Computed values

Q: What does PBE give for trigonal HgZn3Se2Te2 (space group P3m1) ((0001) in-plane biaxial strain of -1.5%)?
A: The computed band gap is 0.00 eV.

Task: estimate the revTPSS result for tetragonal Fe5B2Si (space group I4/mcm).
Answer: computed band gap 0.00 eV
Experiment gives it a band gap of 0 eV (metallic, no gap).